Computed values

With rev-vdW-DF2, we obtain for MoTeO6 in Pmn21, #31 a maximum first-shell bond length around tellurium of 2.001 Å.

Calculations on MgMnO2 in R-3m with rigid-ion Morse (force field) (remark: not the ground state) yield a cell volume per atom of 10.2 Å3/atom.

Calculations on a sheet of MoSeTe (+1.5% uniaxial strain in its plane, at right angles to a shortest lattice vector, other dimensions held) with PET-OMat-S (machine-learned potential) (remark: without LO-TO splitting) yield a highest-frequency Γ mode without LO–TO splitting of 313 cm⁻¹.

With CHGNet 0.3.0 (machine-learned potential), we obtain for TiSiO4 in Cmmm a cell volume per atom of 9.3 Å3/atom.

Calculations on GaInScN3 in P-3m1, #164 with DFT-PBE yield an effective mass of electrons of 0.30 m_e.

With PET-OMat-S (machine-learned potential), we obtain for HfSi3C4 in P3m1, #156 a ΔHf of -0.11 eV per atom.

Calculations on zinc-blende AlSb (+0.8% strain applied along the [110] axis) with PBE0 yield a calculated bandgap energy of 2.40 eV. As measured, unstrained AlSb (F-43m) has a band gap of 1.68 eV (27 K).

With DFT-PBE, we obtain for a two-dimensional (2D) nanosheet of GeS (fixed GeSe cell) a minimum optical phonon frequency ω_min at the Γ point (imaginary modes negative) of 79.47 cm⁻¹.